How well do first-principles methods describe SnWO4 (Pnna)?

Volume
- calculated, r²SCAN+U: 13.76 Å³/atom
- calculated, MACE-MPA-0 (machine-learned potential): 14.53 Å³/atom
- calculated, LDA: 13.09 Å³/atom
- calculated, r²SCAN+SOC: 13.76 Å³/atom
- calculated, PET-OMat-S (machine-learned potential): 14.27 Å³/atom
- calculated, r²SCAN: 13.78 Å³/atom
- calculated, HSEsol: 13.37 Å³/atom
- calculated, HSE06: 13.87 Å³/atom
- calculated, PET-OMAD-S+D3(BJ) (machine-learned potential): 13.19 Å³/atom
- calculated, CHGNet 0.3.0 (machine-learned potential): 14.44 Å³/atom
- calculated, GGA-PBEsol: 13.6 Å³/atom
- calculated, PET-OMAD-S (machine-learned potential): 13.56 Å³/atom
- calculated, r²SCAN+rVV10: 13.54 Å³/atom
- calculated, r²SCANh: 13.71 Å³/atom
- measured: 13.65 Å³/atom (diffraction)

Bulk modulus
- calculated, LDA: 94 GPa
- calculated, r²SCAN: 82 GPa
- calculated, r²SCAN+U: 84 GPa
- calculated, r²SCAN+rVV10: 89 GPa
- measured: 73.6 GPa (synchrotron powder XRD in a diamond-anvil cell)

Band gap
- calculated, GW (G0W0@HSE06): 2.77 eV
- calculated, LDA: 0.79 eV
- calculated, r²SCAN: 1.54 eV
- calculated, RPBE: 0.89 eV
- calculated, AM05: 0.96 eV
- calculated, GGA-PBEsol: 0.86 eV
- calculated, AK13: 1.78 eV
- calculated, G0W0 with spin-orbit coupling: 2.52 eV
- calculated, HSE06@PBE: 1.89 eV
- calculated, PBE0: 2.84 eV
- calculated, GGA-PBE: 1.15 eV
- calculated, r²SCAN+U: 1.60 eV
- calculated, GW (G0W0@r²SCAN): 2.60 eV
- calculated, HSE06: 2.11 eV
- measured: 1.7 eV (α, approximate)

Highest zone-center phonon (calculated without LO-TO splitting)
- calculated, PET-OMAD-S (machine-learned potential): 944.2 cm⁻¹
- calculated, GGA-PBEsol: 951.9 cm⁻¹
- calculated, r²SCANh: 997 cm⁻¹
- calculated, HSE06: 999.1 cm⁻¹
- calculated, r²SCAN: 975.2 cm⁻¹
- calculated, PET-OMat-S (machine-learned potential): 901.5 cm⁻¹
- measured: 778 cm⁻¹ (powder, micro-Raman spectroscopy)